First-principles data

We ran AM05 on Si-site Pd in Hf3Si2 in P4/mbm (1 of 12 replaced) and found that its density of states within about 0.4 eV of the Fermi energy is 0.718 states/eV per atom.
When LTO La2NiO4 is calculated with PBEsol, the density of states within about 0.4 eV of the Fermi energy is 0.272 states/eV per atom, the spin polarization near the Fermi level is -43.64 % and the maximum atom-resolved spin moment is 0.418 Bohr magnetons. In experiments on it, the ordered moment is 1.7 μB (for Ni, roughly, by neutron diffraction).
We ran r2SCAN on Rh-site Mo in VRh3 in Pm-3m (1 of 24 replaced) and found that its density of states within about 0.4 eV of the Fermi energy is 0.715 states/eV per atom.
When neutral interstitial O in Nb3Pd2 in I4/mmm (25 atoms per supercell) is calculated with r2SCAN+D3(BJ)-ATM, the density of states within about 0.4 eV of the Fermi energy is 0.674 states/eV per atom.
We ran PBEsol on B-site O in orthorhombic RuB2 (1 of 16 replaced) and found that its density of states within about 0.4 eV of the Fermi energy is 0.244 states/eV per atom.
When HfTiFe2Ir2Ga2 in P-4m2 is calculated with AM05, the density of states within about 0.4 eV of the Fermi energy is 0.360 states/eV per atom.
When a neutral Mo vacancy (site 3 of 4) in Zr4Mo4CN7 in Pm (32-atom cell) is calculated with HSE12s, the density of states within about 0.4 eV of the Fermi energy is 0.264 states/eV per atom.
We ran HISS on neutral interstitial N in BaLaTi2O6 in P4/mmm (30 atoms per supercell) and found that its density of states within about 0.4 eV of the Fermi energy is 0.166 states/eV per atom.
We ran HSE06 on a neutral B interstitial in ScNbB3 in Cmcm (50-atom cell) and found that its density of states within about 0.4 eV of the Fermi energy is 0.226 states/eV per atom.
We ran mBEEF on VGa2Al8 in P-1 and found that its density of states within about 0.4 eV of the Fermi energy is 0.408 states/eV per atom.
When a neutral Zn-on-Ag antisite in Zr4AgZn in P4/mmm (24 atoms per supercell) is calculated with PBEsol, the density of states within about 0.4 eV of the Fermi energy is 0.854 states/eV per atom.
We ran HSE12s on Cu-site Li (site 1 of 4) in PdAu2Cu4Sn5 in P3m1 (1 of 12 replaced) and found that its density of states within about 0.4 eV of the Fermi energy is 0.327 states/eV per atom.
When As-site Pb in Pd7ZnAs2Te2 in I4/mmm (1 of 4 replaced) is calculated with PBEsol, the density of states within about 0.4 eV of the Fermi energy is 0.456 states/eV per atom.
When Sb-site Sn in AuSb in R-3m (1 of 14 replaced) is calculated with GAM, the density of states within about 0.4 eV of the Fermi energy is 0.453 states/eV per atom.
When Ca4In2O in I4_1/amd is calculated with LDA, the density of states within about 0.4 eV of the Fermi energy is 0.339 states/eV per atom.
We ran vdW-DF2 on HfAg8 in I4/mmm and found that its density of states within about 0.4 eV of the Fermi energy is 0.551 states/eV per atom.
We ran HSE06 on Sb-site As in EuMg2Sb2 in P-3m1 (x_As = 25%) and found that its density of states within about 0.4 eV of the Fermi energy is 0.004 states/eV per atom, its total spin magnetic moment of the cell is 14 Bohr magnetons and its maximum atom-resolved spin moment is 6.996 Bohr magnetons.
When the neutral Zr self-interstitial in Zr5Sb3 in P6_3/mcm (32 atoms per supercell) is calculated with PBEsol, the density of states within about 0.4 eV of the Fermi energy is 0.732 states/eV per atom.
We ran HSE06 on TiNb11 in P2/m and found that its density of states within about 0.4 eV of the Fermi energy is 1.200 states/eV per atom.
We ran r2SCAN on Cr-site vanadium (site 1 of 2) in Mo2Cr2CN3 in P3m1 (x_V = 12.5%) and found that its density of states within about 0.4 eV of the Fermi energy is 0.425 states/eV per atom.
We ran r2SCAN on Y2Co2Ga in P4/mbm and found that its density of states within about 0.4 eV of the Fermi energy is 0.789 states/eV per atom, its spin polarization near the Fermi level is -33.81 % and its maximum atom-resolved spin moment is 1.416 Bohr magnetons.
We ran r2SCAN+rVV10 on Zr4Ru in I4/m and found that its density of states within about 0.4 eV of the Fermi energy is 1.016 states/eV per atom.
When neutral interstitial O in TaMo4 in I4/mmm (25 atoms per supercell) is calculated with SOGGA, the density of states within about 0.4 eV of the Fermi energy is 0.532 states/eV per atom.
We ran r2SCAN on Au substituting for Ni (6-fold site) in HfNiAl in P-62m (1 in 9) and found that its density of states within about 0.4 eV of the Fermi energy is 0.408 states/eV per atom.
We ran rMS-RPBEl on Y substituting for Ba in BaTeSe2 in P4mm (1 in 8) (remark: doubtful: the average over energy may be far from the value at the Fermi level itself, and can even change the other way) and found that its density of states within about 0.4 eV of the Fermi energy is 0.227 states/eV per atom.
When Y-site Ca in Mg2YAu in F-43m (1 of 8 replaced) is calculated with optPBE-vdW, the density of states within about 0.4 eV of the Fermi energy is 0.556 states/eV per atom.
We ran HSE06 on a neutral Mn-on-Zr antisite in CuMnZrS4 in Imma (28 atoms per supercell) and found that its density of states within about 0.4 eV of the Fermi energy is 0.232 states/eV per atom, its spin polarization near the Fermi level is 98.58 %, its total spin magnetic moment of the cell is 19 Bohr magnetons and its maximum atom-resolved spin moment is 4.154 Bohr magnetons.
We ran r2SCAN on a neutral O interstitial in Ti4ZnN2 in Cmcm (42-atom cell) and found that its density of states within about 0.4 eV of the Fermi energy is 0.438 states/eV per atom.
We ran HSE06+D3(BJ) on Ti3Sn6S6PSe11 in Cm and found that its density of states within about 0.4 eV of the Fermi energy is 0.318 states/eV per atom.
We ran TASK on Nb8RuAl3C4 in Imm2 and found that its density of states within about 0.4 eV of the Fermi energy is 0.361 states/eV per atom.
When a neutral Mg-on-Al antisite in CaMg8Al4 in C2/m (26-atom cell) is calculated with LDA, the density of states within about 0.4 eV of the Fermi energy is 0.377 states/eV per atom.
When the neutral Zr self-interstitial in Zr3SnTe8 in P6_3mc (24 atoms per supercell) is calculated with r2SCAN, the density of states within about 0.4 eV of the Fermi energy is 0.343 states/eV per atom.